{"formula": "tetragonal YOCl", "xc": "DD-r2SCANH with spin-orbit coupling", "theoretical band gap Eg [eV]": 7.5}
{"formula": "CoFeTi", "sg": "Imma", "xc": "r2SCAN", "largest atom-resolved magnetic moment [μ_B]": 2.56, "net magnetization [T]": 0.81, "abs(P(EF)) [%]": 40}
{"formula": "ZrPd3", "sg": "Pm-3m", "xc": "r2SCAN", "atomic volume [Å3/atom]": 16, "lab value": "ZrPd3 (P63/mmc): volume 15.74 Å³/atom (diffraction)"}
{"formula": "Cu4TiSc", "sg": "P4/nmm", "xc": "PBE", "formation energy [eV atom⁻¹]": -0.1}
{"formula": "VKTeO5", "sg": "P21/c", "case": "ISPIN = 1", "xc": "r2SCAN", "atomic volume [Å3/atom]": 18, "lab value": "VKTeO5 (P21/c): volume 15.41 Å³/atom (293 K, diffraction)"}
{"formula": "PdKTe (101) surface", "sg": "P4/nmm", "xc": "r2SCAN+rVV10", "work function φ [eV]": 2.6}
{"formula": "orthorhombic Ba2SiO4", "sg": "Pnma", "xc": "a learned potential, on slabs that it relaxed and DFT didn't", "mean surface energy γ of the equilibrium morphology (slabs relaxed by ML force field, not by DFT) [J m⁻²]": 0.91, "surface area share of the dominant form in the equilibrium morphology (slabs relaxed by ML potential, not DFT) [%]": 24, "flatness of the Wulff construction from slabs optimized with a machine-learned interatomic potential and not with DFT": 1.13, "equilibrium morphology elongation (slabs optimised with an ML potential, not with DFT)": 1.03, "Wulff particle sphericity Ψ (surface slabs relaxed by a machine-learning force field, not DFT)": 0.94}
{"formula": "AuSrI", "sg": "R-3m", "xc": "rev-vdW-DF2", "atomic volume [Å3/atom]": 35}
{"formula": "Sr-hardystonite (ZnSr2Si2O7)", "xc": "r2SCAN", "modulus of rigidity [GPa]": 47, "modulus of elasticity [GPa]": 122}
{"formula": "InCu2LuO4", "sg": "P-6m2", "xc": "r2SCAN", "atomic volume [Å3/atom]": 14}
{"formula": "Ni12TbB6 (11-23) surface", "sg": "R-3m", "case": "ISPIN = 1", "xc": "r2SCAN", "surface energy per unit area [J m⁻²]": 2.3}
{"formula": "PdMgLi", "sg": "Pbam", "xc": "r2SCAN", "total magnetic moment per atom [μB/atom]": 0.0}